Calculated properties

crystal	space group	system	method	volume per atom [Å3/atom]	experiment
monoclinic Zr₂As	C2/m	-	DFT-r2SCAN	20	-
γ-platinum dibismuthide	-	-	r2SCAN+rVV10	26	PtBi2 (Pa-3): volume 25.09 Å³/atom (diffraction)
orthorhombic Cr₄NiB₄H	Imm2	-	DFT-r2SCAN	8	-
monoclinic Li₂Ni₃RuO₈	Cm	-	r2SCAN+U	10	-
CuMgNi3O5	C2/m	-	r2SCAN+rVV10	9	-
rhombohedral perovskite BiAlO₃	-	-	DFT-r2SCAN	11	-
hexagonal ErRh₃B₂	P6/mmm	-	DFT-PBE	13	ErRh3B2 (C2/m): volume 12.85 Å³/atom (diffraction)
orthorhombic silver gallium telluride	Pna2₁	-	DFT-r2SCAN	31	AgGaTe2 (I-42d): volume 29.51 Å³/atom (diffraction)
rhombohedral Ba₂NiFeO₆	R3̄m	-	PBE+U	13	-
Cs2VAs2	Ibam	-	DFT-r2SCAN	36	-
cubic LiCuGe	F4̄3m	-	DFT-r2SCAN	15	-
monoclinic NiBi₂	P2₁/m	-	r2SCAN+rVV10	24	-
hexagonal Ta₂VIr₃	P6₃/mmc	-	DFT-r2SCAN	15	-
cubic LiCuZnSi	F4̄3m	-	DFT-r2SCAN	13	-
cubic rubidium hexafluorophosphate	Pa3̄	-	DFT-r2SCAN	15	-
monoclinic Y₂Ni₂BiSb	Cm	-	DFT-r2SCAN	22	-
ThNI	P-3m1	-	r2SCAN+rVV10	28	-
rhombohedral LiSnS₂	R3̄m	-	DFT-r2SCAN	19	-
monoclinic BaSrAl₈Te₁₄	C2	-	r2SCAN+rVV10	36	-
hexagonal TiMn₂	P6₃/mmc	ISPIN = 1	DFT-r2SCAN	12	TiMn2 (P63/mmc): volume 13.27 Å³/atom (diffraction)
orthorhombic gadolinium oxyfluoride	Cmcm	-	DFT-r2SCAN	16	-
hexagonal ThGaAl	P6̄m2	-	DFT-r2SCAN	23	-
tetragonal cadmium sulfide	I4₁md	-	DFT-PBE	21	CdS (F-43m): volume 24.81 Å³/atom (diffraction)
Cs4Al3F13	P4/mmm	-	DFT-r2SCAN	16	-